DFT results

## AsCdNa [Pnma]
r²SCAN results
calculated smallest direct gap: 0.08 eV

## TlFe2S2 [I4/mmm]
r²SCAN results
total magnetic moment per atom: 1.4 μB per atom

## MgNi3H [Pm-3m]
r²SCAN results
V/N: 10 Å^3/atom

## AgCl5Cs2Pt [P4/mmm]
r²SCAN results
volumetric mass density: 4.57 g cm⁻³
energy relative to competing phases: 12 meV per atom
atomisation energy per atom: 3.23 eV per atom

## CaI3Tl [Pnma]
HSE results
calculated energy band gap: 4.1 eV

## IrReSi2 [P21]
r2SCAN+rVV10 results
modulus of rigidity (G): 84 GPa
Young's modulus: 224 GPa

## AlRh4Ta3 [P4/mmm]
GGA-PBE results
V/N: 15 Å^3/atom

## Cu3GaMg2O8 [R-3m]
r²SCAN results
V/N: 10 Å^3/atom

## Tl2SrSnS4 [P21212]
r2SCAN+rVV10 results
modulus of rigidity (G): 9 GPa
Young's modulus: 24 GPa

## BF4Li [Cc]
DD-r2SCANH results
smallest vertical gap relative to the band gap E_g, both from DD-r2SCANH: 0.00 eV

## N4Na3NbSn2 [P-3m1]
r²SCAN results
V/N: 15 Å^3/atom

## Mn2S3V [P63/mcm]
r2SCAN+rVV10 results
total magnetic moment per atom: 0.0 μB per atom

## Gd2S3 [P42/nmc]
GGA-PBE results
largest atomic magnetic moment: 6.91 μ_B
magnetization: 0.00 T
energy gain of the FM state over the most stable alternative spin configuration: -2 meV per magnetic atom

## F6PdTi [Fm-3m]
r²SCAN results
largest atomic magnetic moment: 1.46 μ_B
magnetization: 0.00 T
energy gain of the FM state over the most stable alternative spin configuration: -17.9 meV per magnetic atom

## MnCl2 [Pnma]
a study of an altermagnet's splitting in HSE06 (with r2SCAN+U+rVV10's k-mesh correction) results
mean AM spin splitting at the HSE06 level: 0.007 eV

## BeLu2O4 [P21]
r²SCAN results
V/N: 11 Å^3/atom

## CClN2Sc [Pmma]
HSE results
calculated smallest direct gap: 3.84 eV

## Ir2NiSi [Pnma]
GGA-PBE results
V/N: 13 Å^3/atom

## Cs3KHgSe3 [Cc]
r2SCAN+rVV10 results
total magnetic moment per atom: 0.0 μB per atom

## HgBeCrF4 [P4/n]
r²SCAN results
calculated energy band gap: 2.3 eV

## GaInSe4Tl2 [I-42m]
r2SCAN+rVV10 results
V/N: 27 Å^3/atom

## PbCu2O2 [C2/c]
r2SCAN+rVV10 results
ΔH_f: -0.8 eV per atom

## H7Ti2V [Cmcm]
r²SCAN results
ΔH_f: -0.3 eV per atom

## Fe2(PO4)(OH) [P31m]
r2SCAN+U results
ΔH_f: -1.9 eV per atom

## Ba3Cu2Mn4S8 [C2/m]
r²SCAN results
ΔH_f: -1.4 eV per atom

## GaLuO3 [R-3]
r²SCAN results
total magnetic moment per atom: 0.0 μB per atom

## ClRhS [P-3m1]
r2SCAN+D4 results
calculated smallest direct gap: 1.73 eV

## CrFeO3 [R3c]
r2SCAN+U results
calculated smallest direct gap: 2.21 eV
expt.: CrFeO3 (alloy, R-3c): band gap = 1.67 eV (diffuse reflectance at room temperature)

## Mn4S8Ta [P3m1]
r²SCAN results
volumetric mass density: 4.48 g cm⁻³
energy relative to competing phases: 91 meV per atom
atomisation energy per atom: 4.32 eV per atom
DOS at the Fermi level: 0.31 per eV per atom

## inverse Heusler Fe2RuSi
r²SCAN results
V/N: 12 Å^3/atom

## Cl6Cs2W [I4/mmm]
r2SCAN+rVV10 results
volumetric mass density: 4.16 g cm⁻³
energy relative to competing phases: -55 meV per atom
atomisation energy per atom: 3.76 eV per atom

## Ga9GeLa4 [Amm2]
r²SCAN results
V/N: 22 Å^3/atom